DFT results

Within HSE06@PBE, CdZn3S2Se2 (P3m1) is found to have a calculated largest eigenvalue gap in the neighborhood of the Fermi level of 1.754 eV and a calculated energy gap between occupied and unoccupied states of 1.754 eV.
A neutral As vacancy in HfAsI (P3m1) (under -1% of biaxial strain in the (0001) plane (on the ordered crystal's own axes), 27-atom cell) was studied in HSE06 (remark: doubtful), where its total magnetic moment per cell equals 1 Bohr magnetons.
Within PBEsol, the (010) face of lautite (CuAsS) (5.6 Å film) is found to have a mean nearest-neighbour distance of 2.198 Å, an extent of the slab's atomic coordinates along the surface normal of 4.061 Å and a min. internuclear distance of 2.149 Å.
Au (Fm-3m) was studied in PBEsol, where its compression modulus equals 177 GPa. As measured, it has a bulk modulus of 173 GPa.